First-principles data

PET-OMAD-S (machine-learned potential) gives BaZnAsF [P4/nmm, #129] a bulk modulus B of 51 GPa. In the lab, BaZnAsF (P4/nmm) shows a bulk modulus of 56 GPa (powder, synchrotron XRD in a diamond anvil cell to 17.5 GPa). r2SCAN+D3(BJ)-ATM predicts that ordered Cs1.5Li1.5P [R-3m, #166] has an E_f of -0.6 eV atom⁻¹.